First-principles data

With r2SCAN meta-GGA, we obtain for orthorhombic Sr₂OCl₂ (No. 65) (remark: doubtful) a hole conductivity effective mass (directional harmonic mean) of 2.258 m_0.
With PET-OMAD-S (machine-learned potential), we obtain for trigonal GeInGa₃Te₇ (No. 156) (remark: doubtful: it includes the strain energy of another functional's geometry) a formation energy per atom of -0.17 eV atom⁻¹.
With DFT (PBE), we obtain for orthorhombic Fe₂SiP (No. 26) (spins ferromagnetic) a calculated bandgap energy of 0.00 eV.
As measured, unstrained Ni0.5Pt0.5 (alloy, Fm-3m) has a saturation moment per atom of 0.22 μB (average moment per atom). Calculations on cubic NiPt (No. 221) (on the lattice of NiAl) with DFT (PBEsol) yield a net magnetic moment μ of 0.00 μB per atom.
Calculations on AlTaO4 (I41md) with MACE-MPA-0+D3(BJ) (machine-learned potential) yield a formation energy per atom of -3.12 eV atom⁻¹.
Calculations on trigonal vanadium dibromide (VBr₂) (No. 164) with PBE+D3(BJ) (remark: not the ground state) yield a Voigt–Reuss–Hill shear modulus of 13.85 GPa, a modulus of elasticity (Hill average) of 35.02 GPa, an elastic stiffness coefficient c11 of 70.77 GPa, an elastic stiffness coefficient c12 of 19.76 GPa, an elastic stiffness coefficient c13 of 11.33 GPa and an elastic stiffness coefficient c33 of 25.75 GPa.
With DFT (PBEsol), we obtain for a sheet of C (-1% uniaxial strain in its plane, at right angles to a shortest lattice vector) an electron work function of 4.28 eV.
With PBE+D3(BJ), we obtain for trigonal Sn₂ZrS₆ (No. 164) (on the lattice of Sn2PtS6) (remark: doubtful) a static k value of 22.6.
Experimentally, KCl (Fm-3m) has a band gap of 8.7 eV (rock salt, mostly low-temperature values). Calculations on rock-salt muriate of potash (No. 225) with HSE06@PBE yield a calculated minimum direct band gap of 6.476 eV.
With DFT (PBEsol), we obtain for clinopyroxene CaFeSi₂O₆ (spins ferromagnetic) a net magnetic moment μ of 0.40 μB per atom.
Calculations on orthorhombic GaB₂P₃ (No. 36) with DFT (PBE) yield a d_max from B to its first coordination shell of 2.101 Å.
Calculations on an isolated sheet of ordered W₀.₅Mo₀.₅S₂ with DFT (PBE) yield an ionization potential of 5.85 eV.
Calculations on CrN (I4/mmm) (-4.5% biaxial strain in the (001) plane) with r2SCAN meta-GGA yield a net magnetic moment μ of 0.00 μB per atom.
Measurements on GaN (hexagonal, P63mc) at ambient pressure find a band gap of 3.4 eV. With HSE06 hybrid DFT, we obtain for orthorhombic gallium mononitride (GaN) (No. 42) (at 1.5 GPa) a calculated minimum direct band gap of 2.776 eV.
With HSE06 hybrid DFT, we obtain for an isolated sheet of H₂ZnO₂ (+1% biaxial strain in its plane) an ionization potential of 5.08 eV.
Calculations on CrMnTe2 (Pmma) (started as Pmma) with r2SCAN meta-GGA (remark: doubtful: it relaxed to a cell whose proportions differ from the given one's by over 8%) yield a density of states N(E) averaged over approximately E_F ± 0.2 eV of 0.419 states/eV per atom, a spin polarization near E_F of 54.34 % and a maximum atom-resolved spin moment of 4.398 μ_B.